- alpha-gallium oxide, biaxially strained by +1.2% in the (10-10) plane: hybrid DFT (HSE06) volume 10 Å³/atom; vs experiment: unstrained Ga2O3 (C2/m): volume = 10.44 Å³/atom (273 K, diffraction)
- AlCo2GaTa8 (space group P422), biaxially strained by -2% in the (001) plane: HISS volume 16 Å³/atom
- calcium hydride (space group Fm-3m), biaxially strained by -1% in the (001) plane: r2SCAN0 volume 13 Å³/atom; vs experiment: unstrained CaH2 (Pnma): volume = 11.98 Å³/atom (diffraction)
- NbS6SnV (space group Cm): r2SCAN+D3(BJ) volume 20 Å³/atom
- Na2LiSbTe4 (space group I-4): DFT (LDA) volume 31 Å³/atom
- BiC2HgZr4 (space group P-6m2): vdW-DF-cx volume 18 Å³/atom
- α-tantalum hemicarbide (space group P-3m1): OFR2 volume 14 Å³/atom; vs experiment: volume = 13.77 Å³/atom (293 K, diffraction)
- NbCoNi2Si5 (space group Imm2): DFT-PBEsol volume 14 Å³/atom
- Cd2STe (space group R3m), R3m ordering, 12% unlike pairs: SevenNet-l3i5 (machine-learned potential) volume 31 Å³/atom
- Al2CoIr2ReTi2 (space group P-4m2): DFT (r2SCAN) volume 14 Å³/atom
- CdCoFe (space group P63/mmc): DFT-PBEsol volume 14 Å³/atom
- Cu3AsS4 (space group P-43m), -1.6% biaxial strain in the (001) plane: DFT (r2SCAN) volume 18 Å³/atom; vs experiment: unstrained Cu3AsS4 (Pmn21): volume = 18.46 Å³/atom (diffraction)
- Al6SSe5 (space group P3m1): rev-vdW-DF2 volume 24 Å³/atom
- wurtzite zinc telluride, initial structure: wurtzite: DFT (r2SCAN) volume 29 Å³/atom; vs experiment: volume = 27.59 Å³/atom (diffraction)
- FK3O4 (space group I4/mmm): DFT-PBEsol volume 17 Å³/atom
- CoTa (space group Pm-3m), biaxially strained by -3% in the (001) plane: DFT (r2SCAN) (remark: not the ground state; doubtful) volume 14 Å³/atom
- rhombohedral perovskite AlBiO3: AM05 volume 11 Å³/atom
- titanium phosphide (space group Fm-3m): DFT (r2SCAN) volume 15 Å³/atom
- Ba2IKO6 (space group R-3), uniaxial strain ε = +1.6% along [11-20]: hybrid DFT (HSE06) volume 16 Å³/atom
- Al5B2P7 (space group R3m): DFT-PBEsol volume 18 Å³/atom
- CrIr2Ni9 (space group P4/mmm): hybrid DFT (HSE06) (remark: doubtful) volume 12 Å³/atom
- HfSc2PdCu2Zn3 (space group Amm2), -0.75% biaxial strain in the (001) plane: PET-OMat-S (machine-learned potential) volume 16 Å³/atom
- Bi2GaS6Sb (space group R3m): rVV10 volume 25 Å³/atom
- tetragonal IrTi: SevenNet-0 (machine-learned potential) volume 15 Å³/atom; vs experiment: volume = 15.21 Å³/atom (diffraction)